{"formula": "Ag₃RbS₂", "sg": "#164", "xc": "DFT-r2SCAN", "average volume per atom [Å3/atom]": 29.0, "measured": "Ag3RbS2 (C2/m): volume 23.08 Å³/atom (diffraction)"}
{"formula": "Ag₂Se (disilver selenide)", "sg": "#63", "xc": "DFT-r2SCAN", "average volume per atom [Å3/atom]": 22.9, "measured": "Ag2Se (P212121): volume 19.86 Å³/atom (290 K, diffraction)"}
{"formula": "GdZnSbO", "sg": "P4/nmm", "xc": "DFT-r2SCAN", "average volume per atom [Å3/atom]": 19.9}
{"formula": "Al₆PtGd₂Si₄", "sg": "#166", "xc": "DFT-r2SCAN", "average volume per atom [Å3/atom]": 19.6, "measured": "volume 19.64 Å³/atom (293 K, diffraction)"}
{"formula": "PtTe₂ (platinum ditelluride)", "sg": "#164", "xc": "r2SCAN+rVV10", "average volume per atom [Å3/atom]": 25.0, "measured": "volume 24.43 Å³/atom (diffraction)"}
{"formula": "Ca₂SrSiH₂", "sg": "#62", "xc": "DFT-r2SCAN", "average volume per atom [Å3/atom]": 21.9}
{"formula": "Cu2MgZrO4", "sg": "I-4m2", "xc": "r2SCANh", "average volume per atom [Å3/atom]": 10.9}
{"formula": "N₂H₈NaVF₆", "sg": "#225", "xc": "DFT-r2SCAN", "average volume per atom [Å3/atom]": 8.1}
{"formula": "AlLi₃TeO₆", "sg": "#5", "xc": "DFT-r2SCAN", "average volume per atom [Å3/atom]": 9.6}
{"formula": "PtSr", "sg": "#221", "xc": "DFT-r2SCAN", "average volume per atom [Å3/atom]": 24.5}
{"formula": "NiRb₂O₂", "sg": "#139", "xc": "DFT-r2SCAN", "average volume per atom [Å3/atom]": 22.6, "measured": "volume 22.82 Å³/atom (diffraction)"}
{"formula": "Bi₂Br₃F₃", "sg": "#1", "case": "no spin", "xc": "DFT-PBE", "average volume per atom [Å3/atom]": 26.4}
{"formula": "Be₆Co₆Hf", "sg": "#71", "xc": "DFT-r2SCAN", "average volume per atom [Å3/atom]": 10.6}
{"formula": "Cr₃Cs₂SbTe₂", "sg": "#38", "xc": "DFT-r2SCAN", "average volume per atom [Å3/atom]": 33.2}
{"formula": "UCo3", "sg": "Pm-3m", "xc": "DFT-r2SCAN", "average volume per atom [Å3/atom]": 13.1}
{"formula": "GaCoCs₂O₄", "sg": "#5", "xc": "r2SCAN+U", "average volume per atom [Å3/atom]": 17.9}
{"formula": "MnHgCs₂Cl₆", "sg": "#225", "xc": "DFT-r2SCAN", "average volume per atom [Å3/atom]": 28.3}
{"formula": "Rh₃P₂", "sg": "#115", "xc": "DFT-r2SCAN", "average volume per atom [Å3/atom]": 13.9}
{"formula": "WLuB₄", "sg": "#65", "xc": "DFT-r2SCAN", "average volume per atom [Å3/atom]": 10.3}
{"formula": "TbPdBi", "sg": "F-43m", "xc": "DFT-PBE", "average volume per atom [Å3/atom]": 25.5}
{"formula": "W₄TaC₅", "sg": "#166", "case": "no spin", "xc": "DFT-r2SCAN", "average volume per atom [Å3/atom]": 10.5}
{"formula": "Bi2HfO4Se", "sg": "Pc", "xc": "r2SCAN+rVV10", "average volume per atom [Å3/atom]": 15.7}
{"formula": "Cr₃Si₁₁O₁₆Se₉", "sg": "#12", "xc": "r2SCAN+rVV10", "average volume per atom [Å3/atom]": 17.6}
{"formula": "Nb₅Si₃C Nowotny phase", "xc": "DFT-r2SCAN", "average volume per atom [Å3/atom]": 14.7}
{"formula": "NbTiSrRbO₆", "sg": "#8", "xc": "DFT-r2SCAN", "average volume per atom [Å3/atom]": 12.9}
{"formula": "GaNi₂Gd₂", "sg": "#71", "xc": "DFT-r2SCAN", "average volume per atom [Å3/atom]": 18.7}
{"formula": "MgLi₄SeO₆", "sg": "#5", "xc": "r2SCANh", "average volume per atom [Å3/atom]": 8.5}
{"formula": "AgCuSe", "sg": "P4/nmm", "xc": "DFT-r2SCAN", "average volume per atom [Å3/atom]": 17.6, "measured": "AgCuSe (Pmmn): volume 17.57 Å³/atom (diffraction)"}
{"formula": "LiInSe2", "sg": "P-42c", "xc": "DFT-r2SCAN", "average volume per atom [Å3/atom]": 26.2}
{"formula": "Ni₂CaSi₂", "sg": "#139", "xc": "DFT-PBE", "average volume per atom [Å3/atom]": 15.4}
{"formula": "CuRb₄O₄", "sg": "#8", "xc": "DFT-r2SCAN", "average volume per atom [Å3/atom]": 20.2}
{"formula": "Co₃Rb₃F₁₄", "sg": "#12", "xc": "r2SCAN+U", "average volume per atom [Å3/atom]": 15.6}